Computed values

[Stillinger-Weber (force field)] rhombohedral ordered HgSe0.25Te0.75 [R3m, No. 160], ε_[0001] = +1%, uniaxial: cell volume per atom = 32.4 Å^3/atom
[DFT (PBE)] 4H-silicon carbide, +1.2% isotropic strain within the (0001) plane (remark: without LO-TO splitting): top zone-centre optical mode = 883 cm-1; vs measured: unstrained SiC (3-layer polytype, F-43m): highest zone-centre phonon 795 cm⁻¹ (Raman)
[DFT (PBEsol)] orthorhombic Al5 As4 In1 N2 [Pmm2, No. 25]: calculated energy gap = 0.00 eV
[DFT (PBEsol)] cubic HfO2 [Fm-3m] (remark: doubtful: it includes the strain energy of another functional's geometry): relative energy vs. the Pca21 polymorph = 49.67 meV/atom
[PET-OMat-S (machine-learned potential)] hexagonal gallium nitride: K0 = 171 GPa; vs measured: bulk modulus 180 GPa
[DFT (PBEsol)] hexagonal ordered Ge1.5Si1.5N4 [P-6, No. 174], +1.2% isotropic strain within the (0001) plane: cell volume per atom = 11.6 Å^3/atom
[r2SCAN meta-GGA] hexagonal Ca1 Zn2 [P6/mmm, No. 191], -1% isotropic strain within the (0001) plane: lattice strain perpendicular to the (0001) planes = 1.603 %
[DFT-LDA] monoclinic N1 Nb1 Ta1 [Cm, No. 8], -0.8% isotropic strain within the (001) plane: calculated energy gap = 0.00 eV
[DFT-LDA] tetragonal Hf1 O8 Si2 Zr1 [I-4m2, No. 119]: lattice parameter a = 6.542 Å, cell length c = 5.929 Å, ρ_calc = 5.941 g/cm^3, mean nearest-neighbour distance = 1.699 Å, minimum distance from Zr to its nearest neighbors = 2.105 Å, largest Zr–ligand distance in the first coordination shell = 2.249 Å
[HSE06@PBE] zirconium nitride bromide, ultrathin sheet, biaxially strained in plane by +1%: calculated direct gap Eg,dir = 3.034 eV
[DFT (PBE)] monoclinic S1 Se5 Sn6 [P2/m, No. 10]: average Sn-site bond length (6 nearest neighbors) = 3.014 Å
[LDA+SOC] trigonal Ga3 In1 S1 Se3 [P3m1, No. 156], pressure: 3 GPa: electron effective mass = 0.09 mₑ
[DFT-LDA] PdNiAgIn2 [P3m1]: density of states within about 0.2 eV of the Fermi energy = 0.516 states/eV per atom
[DFT-LDA] lithium niobite (LiNbO2): calculated direct gap Eg,dir = 1.602 eV
[DFT (PBE)] rhombohedral Bi2 Ga1 O6 Sc1 [R3, No. 146]: cell volume per atom = 13.3 Å^3/atom
[DFT-LDA] trigonal Mo1 S1 Se1 Ti1 [P3m1, No. 156], ε_[11-20] = +1.5%, uniaxial: cell volume per atom = 15.0 Å^3/atom